Na2PtO3 [C2/m] by r2SCAN -> atomic volume 11.2 Å3/atom [experimental value: Na2PtO3 (C2/c): volume 11.23 Å³/atom (diffraction)]
WLiRbO4 [P31c, trigonal] by r2SCAN -> D_calc 4.45 g/cm^3, cohesive energy per atom 5.49 eV per atom
Ti2Bi2S5 [P-3m1, trigonal] by r2SCAN+D4, from the optical spectrum -> conduction-electron plasma energy 3.69 eV
KMg4B3O9 [P2/c, monoclinic] by r2SCAN (remark: without LO-TO splitting) -> highest optical phonon frequency at Γ 1414 cm⁻¹
Rh6MgLa4Ge6 [Im-3m, cubic] by PET-MAD, Reuss's bound at 300 K, on a structure that the potential relaxed and DFT didn't -> KR (300 K, MLIP) 94.9 GPa
Mn3GeS4 [Pm-3m, cubic] by r2SCAN, averaged at 300 K -> average effective mass of holes 0.09 mₑ
CaLi2Ge2 [R-3m, rhombohedral] by isotropic Eliashberg theory in PBEsol -> superconducting critical temperature Tc from the isotropic Eliashberg equations 0.0 K
Na2TaNbO6 [R3] by r2SCAN+rVV10 -> atomic volume 12.6 Å3/atom
K3AsO3 [P2_13, cubic] by HSE06 -> calculated band gap Eg 4.81 eV
PtCa3 [Cmcm, orthorhombic] by r2SCAN -> total magnetic moment per atom 0.00 μ_B/atom
InHgSbTe [R3m, rhombohedral], temperature: 800 by PET-MAD, by classical dynamics at 300 K -> linear CTE at 300 K (MD, universal potential) 7.5 ppm/K
B19 AuCd [Pmma] by linear response in PBEsol -> dimensionless e-ph coupling constant 0.38
LuCaCsF6 [F-43m, cubic] by r2SCAN+rVV10 (remark: without LO-TO splitting) -> highest optical phonon frequency at Γ 531 cm⁻¹
Au3KS2 [P-3m1, trigonal] by HSE06 -> calculated smallest direct gap 3.08 eV, D_calc 6.50 g/cm^3, signed distance to the hull of all other phases (positive above) -6 meV atom⁻¹
BaCs4I6 [C2/m, monoclinic] by r2SCAN+rVV10 -> atomic volume 58.4 Å3/atom
InTe [P-3m1, trigonal] by r2SCAN+rVV10 -> atomic volume 35.7 Å3/atom [experimental value: InTe (Fm-3m): volume 29.22 Å³/atom (diffraction)]
ordered Cd0.75Zn0.25Te [Pmn2_1, orthorhombic] by r2SCAN+rVV10 -> D_calc 5.76 g/cm^3, signed distance to the hull of all other phases (positive above) 6 meV atom⁻¹, cohesive energy per atom 2.48 eV per atom
Au3SrGe [P4/nmm, tetragonal] by r2SCAN, for the best-conducting or the mean polarisation -> lowest plasmon energy for the most conductive or the average polarisation 11.54 eV
ZnNb6Zr [P4mm, tetragonal] by r2SCAN -> formation energy -0.04 eV per atom
Ag2Sr2Te [R-3m, rhombohedral] by r2SCAN+rVV10 -> D_calc 5.61 g/cm^3, signed distance to the hull of all other phases (positive above) 71 meV atom⁻¹, cohesive energy per atom 3.45 eV per atom, total DOS at the Fermi energy 0.29 per eV per atom
Hg2BOF3 [P2_1/m, monoclinic] by r2SCAN+rVV10 -> D_calc 7.22 g/cm^3, signed distance to the hull of all other phases (positive above) -18 meV atom⁻¹, cohesive energy per atom 3.92 eV per atom
MgAg6Sn [Fm-3m] by r2SCAN -> total magnetic moment per atom 0.00 μ_B/atom
TiGeO4 [P2/c, monoclinic] by PBEsol -> total magnetic moment per atom 0.00 μ_B/atom
SrGeCl4 [Pmn2_1, orthorhombic] by HSE06 -> calculated band gap Eg 4.11 eV